Computed values

yttrium bismuth sulfide (Y5Bi4S) in R-3m, rhombohedral, spin-orbit: if heavy by Ziman's formula (on r²SCAN's electron-phonon coupling, with PBEsol's spin-orbit correction) => (1/ρ)(dρ/dT) of the phonon-limited resistivity at room temperature in r2SCAN with any SOC correction 0.351 % per K
La327 in Cmcm, orthorhombic, element: O by a learned potential, harmonic, on a structure that the potential relaxed and DFT didn't => lowest zone-center optical phonon frequency (MLIP, imaginary shown as negative) -152 1/cm, maximum phonon frequency at Γ from a machine-learned interatomic potential (no NAC) 660 1/cm, minimum phonon frequency over cell-doubling q-points with a machine-learned interatomic potential (negative values denote imaginary frequencies) -147 1/cm, largest imaginary phonon frequency from a machine-learning potential (given as negative, 0 if none) -152 1/cm, highest phonon frequency from a machine-learned interatomic potential 662 1/cm
GeNbCl5F3 in P-1, triclinic by r²SCAN+rVV10 => crystallographic density Dx 2.77 g/cm3, formation energy ΔEcp relative to the most competing phases 35 meV per atom, E_coh 3.97 eV atom⁻¹
Ba2Bi2TiNb2O12 in R-3m, rhombohedral by hybrid DFT (HSE06) => average volume per atom 14.3 Å3/atom
MnWO4 in P2/c, gap: HSE06, wavelength: 193, period: 100, width: 30, height: 125 by Meep, on r²SCAN+U with the gap of HSE06 => extinction ratio of the wire-grid polariser at a wavelength of 193 nm 56.1 dB, WGP transmittance at 193 nm 34 %
MgGa2SiAs4 in I-4 by r²SCAN+rVV10 => smallest principal value of the conduction-band effective mass tensor 0.13 m_0, electron effective mass in the heaviest direction 0.17 m_0, energy of the next band above the CBM at the same k-point, relative to the CBM 0.49 eV, closest approach in energy of the next band to the lowest conduction band in the vicinity of the CBM 0.42 eV, energy separation between the CBM and the opposite-spin conduction band edge 0.00 eV, effective hole mass mh* along the direction of smallest mass 0.42 m_0
platinum tin oxide (Pt2SnO6) in C2/m, monoclinic, (0 0 1) facet by DFT (r2SCAN) (remark: may be polar) => γ_surf 0.45 J/m²
LaSmZr2O7 in Imma by DFT (r2SCAN) => crystallographic density Dx 6.30 g/cm3, formation energy ΔEcp relative to the most competing phases 2 meV per atom; vs observed: (Sm0.5La0.5)2Zr2O7 (alloy, pyrochlore, Fd-3m): density = 6.3699 g/cm³ (ceramic, theoretical density from XRD cell, X-ray lattice parameter)
gallium antimonide, temperature: 300 by derived from AMSET without the carriers' screening of phonons (r²SCAN's bands fitted to HSE06's, with spin-orbit coupling), and from the phonons' Boltzmann equation (r²SCAN) => peak n-type ZT at 600 K with the lattice thermal conductivity scaled from 300 K 0.19
strontium thorium arsenide (SrThAs2) in R-3m, rhombohedral, temperature: 300, grain: 50 by Boltzmann equation in PET-MAD, on a structure that the potential relaxed and DFT didn't => average lattice thermal conductivity at room temperature from the Boltzmann transport equation with a machine-learned potential 4.76 W/(m·K), lattice thermal conductivity along the most conductive direction at room temperature from the Boltzmann transport equation with a machine-learned potential 5.60 W/(m·K), Boltzmann-transport lattice thermal conductivity κl along the poorest-conducting direction at room temperature from a machine-learned force field 3.07 W/(m·K), κL anisotropy (max/min) at room temperature from the phonon BTE with an ML potential 1.82, MLIP-BTE average κ_lat at room temperature with no isotope scattering 4.78 W/(m·K), phonon ⟨Γ/ω⟩ at room temperature (MLIP, BTE) 0.73 %
calcium copper oxide (CaCuO2) in Cmmm, orthorhombic by Meep, on r²SCAN+U with the gap of HSE06 => extinction ratio of the wire-grid polariser at a wavelength of 248 nm 13.4 dB, WGP transmittance at 248 nm 60 %
copper mercury oxide (CuHg3O4) in P2_1/c, monoclinic by r²SCAN+U => largest local moment 0.64 Bohr magnetons, volume magnetization μ0M 0.00 T, lowest energy among non-FM spin configurations, referenced to FM -18 meV per magnetic atom
tantalum tungsten boride (Ta2WB2) in P4/mbm, tetragonal by DFT (r2SCAN) => ΔEf -0.73 eV atom⁻¹
strontium aluminum rhodium oxide (Sr2AlRhO6) in P6_3mc, hexagonal by DFT (r2SCAN) => ΔEf -2.39 eV atom⁻¹
Cu7Ag in Pmmm, (013) surface by DFT (r2SCAN) => WF 4.65 eV
TbCuTe2 in P3m1 by DFT (PBEsol) => Eg (PBEsol, f bands excluded, Hubbard-I valence) 0.4 eV
Rb2ZnAlAs2I in I-4m2, tetragonal by r²SCANh => ΔEf -0.94 eV atom⁻¹
magnesium zirconium nitride (Mg3Zr12N16) in R-3m, rhombohedral by DFT (r2SCAN) => ΔEf -1.79 eV atom⁻¹
strontium gallium germanide (Sr4Ga8Ge15) in R3, rhombohedral, temperature: 300 by r²SCAN+rVV10 => lattice thermal conductivity along the most conductive direction at room temperature (BTE, r2SCAN) 0.55 W/(m·K), isotropic average of the lattice thermal conductivity tensor at room temperature without isotopic disorder (phonon Boltzmann equation, r2SCAN meta-GGA) 0.51 W/(m·K), τ_4ph⁻¹/τ_tot⁻¹ for heat-carrying modes (r2SCAN-BTE, T = 300 K) 15.9 %, phonon MFP at 50% of cumulative κL at room temperature from the Boltzmann transport equation with r2SCAN 3.2 nm, κ_lat along the a axis at room temperature from the phonon Boltzmann equation in r2SCAN 0.49 W/(m·K), κph(300 K) parallel to b from the Peierls–Boltzmann equation at the r²SCAN level 0.49 W/(m·K); vs observed: Sr4Ga8Ge15 (type-I clathrate, Pm-3n): thermal conductivity = 1 W/(m K) (298 K)
berlinite (aluminum phosphate) by DFT (r2SCAN) => average volume per atom 12.9 Å3/atom; vs observed: volume = 12.86 Å³/atom (diffraction)
barium hexafluoroiridate(IV) in R-3, rhombohedral by DFT (r2SCAN) => maximum zone-center phonon frequency without the nonanalytic correction 612 1/cm
MgIn3SnP5 in Cm, bands: hse06, direction: fastest, kelvin: 300, field: 100, length: 50 by ensemble Monte Carlo (on r²SCAN's valleys corrected by HSE06) => peak electron drift velocity 1.88 10⁷ cm/s, electric field to reach 90% of the maximum electron drift velocity 11 kV/cm, drop in electron drift velocity from its peak to its value at twice the peak field 8 %, transient electron drift velocity averaged over the initial 50 nm at 100 kV/cm 3.07 10⁷ cm/s, Monte Carlo electron mobility along the field 3000 cm2/V·s
Gd8Sc8W7TeO48 in P1, triclinic by r²SCAN with the gap of HSE06, with independent particles => k (film, λ = 193 nm) 1.09, refractive index n of the film at 193 nm 2.15
magnesium manganese vanadium fluoride (MgMnVF6) in P4_2nm, tetragonal by r²SCAN+U => ΔEf -3.26 eV atom⁻¹